First-principles data

With HISS, we obtain for a (11-20) slab of NiMnF6 (R-3, no. 148) (12.4 Å thick layer) a magnetization M of 0.62 μB per atom.
With DFT (LDA), we obtain for a slab model of the (010) surface of InBi2SbTe6 (about 10 Å thick, orientation given in the ordered crystal's axes, with vanadium in place of the outermost antimony) a magnetization M of 0.19 μB per atom.
With DFT (r2SCAN), we obtain for a (110) slab of Pd4Pt4Fe (I4/mmm, no. 139) (11.6 Å thick layer) a magnetization M of 0.68 μB per atom.
With r2SCAN+D3(BJ), we obtain for V2SnPt2Se10 (Cm) a magnetization M of 0.16 μB per atom.
Calculations on MnLiNaI3Br (P1, no. 1) with DFT (r2SCAN) yield a magnetization M of 0.71 μB per atom.
With mBEEF, we obtain for a (111) slab of NiCo3 (Pm-3m, no. 221) (6.0 Å thick layer) a magnetization M of 1.56 μB per atom.
Calculations on Mn3Ge (P63/mmc, no. 194) with DFT-PBEsol yield a magnetization M of 1.10 μB per atom. As measured, Mn3Ge (D0_22, I4/mmm) has a saturation moment per atom of 0.23 μB (298 K, composition Mn3.4Ge).
With DFT-PBEsol, we obtain for rock-salt americium phosphide a magnetization M of 3.00 μB per atom.
Calculations on the (110) surface of Fe2IrAl3 (P4/mmm) (6.2 Å film) with hybrid DFT (HSE06) yield a magnetization M of 0.84 μB per atom.
Calculations on a (100) slab of ZnPt3Ti2 (C2/m, no. 12) (12.3 Å thick layer) with hybrid DFT (HSE06) yield a magnetization M of 0.12 μB per atom.
With DFT-PBEsol, we obtain for a (100) film of Cs2MoOF5 (about 10 Å thick ({110} on the underlying cubic axes), with Cl for the outermost F) a magnetization M of 0.11 μB per atom.
Calculations on MnCd3S2Se2 (C2/m, no. 12) with DFT-PBEsol yield a magnetization M of 0.61 μB per atom.
With rVV10, we obtain for Ti2ZrMoSeS7 (Cm) a magnetization M of 0.15 μB per atom.
With HSE12s, we obtain for a slab model of the (100) surface of VCaO3 (thickness ≈ 8 Å, Se substituted for the outermost O) a magnetization M of 0.20 μB per atom.
With TM, we obtain for an isolated sheet of VTe4 (P4/nbm, no. 125) (2-layer stack) a magnetization M of 0.24 μB per atom.
With DFT-PBEsol, we obtain for the (10-10) surface of MgVN2 (R-3m) (5.0 Å film) a magnetization M of 0.14 μB per atom.
Calculations on a (010) slab of MnHfO4 (P2/c, no. 13) (5.1 Å thick layer) with HISS (remark: not the ground state) yield a magnetization M of 0.50 μB per atom.
Calculations on the (311) surface of L12 Ni3Fe (Pm-3m) (5.3 Å film) with DFT (r2SCAN) yield a magnetization M of 1.36 μB per atom.
With DFT-PBEsol, we obtain for a (010) slab of Cu4NiCo (Cm, no. 8) (7.4 Å thick layer) a magnetization M of 0.31 μB per atom.
Calculations on a (110) slab of rock-salt plutonium monobismuthide (8.9 Å thick layer) with PBEsol+SOC (remark: not the ground state) yield a magnetization M of 2.43 μB per atom.
Calculations on Pt3Co (P4/mmm, no. 123) with DFT (r2SCAN) yield a magnetization M of 0.80 μB per atom. Experiment gives Co0.25Pt0.75 (Pm-3m) a saturation moment per atom of 0.7 μB.
With DFT-PBEsol, we obtain for Cu2Ni2Co3Ru (P-1, no. 2) a magnetization M of 0.70 μB per atom.
Calculations on a (010) slab of Fe7Mn (Cmmm, no. 65) (5.9 Å thick layer) with DFT-PBEsol (remark: doubtful) yield a magnetization M of 2.25 μB per atom.
With DFT (r2SCAN), we obtain for a slab model of the (11-20) surface of Mo2C (dimolybdenum carbide) (thickness ≈ 10 Å, Cr substituted for the outermost Mo) a magnetization M of 0.66 μB per atom.